Computed values

We ran SevenNet-l3i5 (machine-learned potential) on cubic perovskite TlNiF3 in Pm-3m and found that its cell volume per atom is 14 Å3/atom.
We ran GGA-PBEsol on ZrVCl6 in #225 (remark: not the ground state) and found that its cell volume per atom is 29 Å3/atom.
We ran MACE-MPA-0 (machine-learned potential) on niobium(II) sulfide (NbS) in #187 and found that its cell volume per atom is 15 Å3/atom. In experiments on it, the volume is 15.55 Å³/atom (diffraction).
When Li2ZnSnS4 in I-42m is calculated with MACE-MPA-0 (machine-learned potential), the cell volume per atom is 22 Å3/atom.
We ran GGA-PBEsol on HfTa2TiSi4 in R3m and found that its cell volume per atom is 17 Å3/atom.
When Na2CuF4 in #14 (-0.75% (100) biaxial strain) is calculated with GGA-PBEsol, the cell volume per atom is 12 Å3/atom. As measured, unstrained Na2CuF4 (P21/c) has a volume of 12.26 Å³/atom (diffraction).
We ran GGA-PBE on Ba2TiSnO6 in #38 and found that its cell volume per atom is 14 Å3/atom.
When Ga7P6As in #44 (uniaxial strain ε = +2% along [100]) is calculated with GGA-PBE, the cell volume per atom is 21 Å3/atom.
We ran GGA-PBE on Mo2GeSn in #187 (under 4 GPa pressure) and found that its cell volume per atom is 17 Å3/atom.
When B-niobia in #15 (uniaxial strain ε = -1% along [010]) is calculated with GGA-PBE, the cell volume per atom is 12 Å3/atom. In experiments on unstrained Nb2O5 (C2/c), the volume is 11.91 Å³/atom (diffraction).
We ran SCAN on LiF2H in #166 (-1% (0001) biaxial strain) and found that its cell volume per atom is 8 Å3/atom.
We ran optB88-vdW on L21 NbRu2Al and found that its cell volume per atom is 15 Å3/atom. When it is measured, the volume is 14.43 Å³/atom (diffraction).
We ran DFT-LDA on tritungsten carbide (W3C) in #62 (-0.8% (010) biaxial strain) and found that its cell volume per atom is 13 Å3/atom.
When bismuth disulfide (BiS2) in #12 (-1% (001) biaxial strain) is calculated with PBE+D3, the cell volume per atom is 24 Å3/atom.
When BaSrPI in R3m is calculated with GGA-PBE, the cell volume per atom is 38 Å3/atom.
We ran CHGNet 0.3.0 (machine-learned potential) on VNbSe4 in #65 (-1% (001) biaxial strain) and found that its cell volume per atom is 22 Å3/atom.
When Pb6SeTe5 in #164 (uniaxial strain ε = -1% along [11-20]) is calculated with SevenNet-l3i5 (machine-learned potential), the cell volume per atom is 34 Å3/atom.
We ran MACE-MPA-0 (machine-learned potential) on NbV in #65 and found that its cell volume per atom is 16 Å3/atom.
When CdZnTe2 in #156 is calculated with PET-OMAD-S (machine-learned potential), the cell volume per atom is 31 Å3/atom.
We ran DFT-LDA on In2Ag3Sn2 in #12 and found that its cell volume per atom is 21 Å3/atom.
When hafnium zirconate (HfZrO4) in #88 (+3% (001) biaxial strain) is calculated with SevenNet-l3i5 (machine-learned potential), the cell volume per atom is 12 Å3/atom.
When Ca2Ge in Pnma (-1% biaxial strain in the (001) plane) is calculated with PET-MAD-S 1.6+D3(BJ) (machine-learned potential), the cell volume per atom is 27 Å3/atom. In the lab, unstrained Ca2Ge (P63mc) shows a volume of 31.39 Å³/atom (diffraction).
We ran r²SCAN on GeSb2Se2Te2 in #44 (under 1 GPa pressure) and found that its cell volume per atom is 29 Å3/atom.
When Ag3Cu3Sn2 in #6 (+1.6% (001) biaxial strain) is calculated with PET-MAD-S 1.6 (machine-learned potential), the cell volume per atom is 17 Å3/atom.